Simulation summary

Ag2CdGeTe2Se2 (C2, monoclinic) was studied in HSE06 hybrid DFT, where its calculated band gap equals 0.79 eV.
Within HSE06 hybrid DFT, ZrO2 (P4/nmm, tetragonal) is found to have a calculated band gap of 4.11 eV. Experimentally, ZrO2 (P21/c) has a band gap of 5.3 eV.
Within r2SCAN meta-GGA, Sr2PbSn (Amm2, orthorhombic) is found to have a calculated band gap of 0.00 eV.
Within HSE06 hybrid DFT, ZrAuTl (F-43m, cubic) is found to have a calculated band gap of 0.53 eV.
ordered MgTe0.8S0.2 (R3m, rhombohedral) was studied in HSE06 hybrid DFT, where its calculated band gap equals 2.73 eV.
Within r2SCAN meta-GGA, HfGe2N4 (Pnma, orthorhombic) is found to have a calculated band gap of 1.93 eV.
MgInAsTe (Pmn2_1, orthorhombic) was studied in HSE06 hybrid DFT, where its calculated band gap equals 1.58 eV.
Within r2SCAN meta-GGA, Ti4Mn2SiC5 (P63/mmc) is found to have a calculated band gap of 0.00 eV.
sederholmite (NiSe) was studied in HSE06 hybrid DFT, where its calculated band gap equals 1.12 eV.
Cu2Mo2O5 (Pmm2, orthorhombic) was studied in r2SCAN meta-GGA, where its calculated band gap equals 0.00 eV.
Within HSE06 hybrid DFT, Ba3Ca4Gd3Lu3NiTe12 (R3, rhombohedral) is found to have a calculated band gap of 0.43 eV.
SnPO3Cl3 (P-1, triclinic) was studied in HSE06 hybrid DFT, where its calculated band gap equals 4.96 eV.
MoCo3Ni3 (P4mm) was studied in r2SCAN meta-GGA, where its calculated band gap equals 0.00 eV.
Within r2SCAN meta-GGA, Pt2IrO6 (P4_2/mnm, tetragonal) is found to have a calculated band gap of 0.00 eV.
Within HSE06 hybrid DFT, CdTh5Se4 (C2/m, monoclinic) is found to have a calculated band gap of 0.00 eV.
Zr2TaBC2 (Cmcm, orthorhombic) was studied in r2SCAN meta-GGA, where its calculated band gap equals 0.00 eV.
Within HSE06 hybrid DFT, CaAuOF (R3m, rhombohedral) is found to have a calculated band gap of 3.45 eV.
Ni3VO5 (P21/m) was studied in r2SCAN+U, where its calculated band gap equals 1.31 eV.
Mo2CoAs3 (R-3c, rhombohedral) was studied in r2SCAN+rVV10, where its calculated band gap equals 0.00 eV.
Mn4CuAl4Ge (P4/m) was studied in r2SCAN meta-GGA, where its calculated band gap equals 0.00 eV.
Within HSE06 hybrid DFT, P3NO9 (Cc, monoclinic) is found to have a calculated band gap of 4.01 eV.
chalcopyrite ZnGeSb2 (I-42d, tetragonal) was studied in r2SCAN+rVV10 (remark: without spin-orbit coupling), where its calculated band gap equals 0.21 eV.
Within r2SCAN meta-GGA, VW2 (P-3m1, trigonal) is found to have a calculated band gap of 0.00 eV.
Pd2TiO6 (P2/m, monoclinic) was studied in r2SCANh, where its calculated band gap equals 0.97 eV.
Rb2CrS2 (Immm, orthorhombic) was studied in HSE06 hybrid DFT, where its calculated band gap equals 2.69 eV.
Within G0W0 with spin-orbit coupling, AcRhS3 (Pnma, orthorhombic) is found to have a calculated band gap of 1.55 eV.
Within r2SCAN meta-GGA, AlBPN (R3m, rhombohedral) is found to have a calculated band gap of 1.08 eV.
Ti10FeSb5 (I422, tetragonal) was studied in r2SCAN meta-GGA, where its calculated band gap equals 0.00 eV.
HfFe2 (I4/mmm) was studied in r2SCAN meta-GGA, where its calculated band gap equals 0.00 eV.
Within HSE06 hybrid DFT, Y2ZnS4 (Pnma, orthorhombic) is found to have a calculated band gap of 3.38 eV.
Within HSE06 hybrid DFT, Ba3RuO6 (P2_1/c, monoclinic) is found to have a calculated band gap of 1.36 eV.
TcN2 (P21/c) was studied in r2SCAN meta-GGA, where its calculated band gap equals 0.00 eV.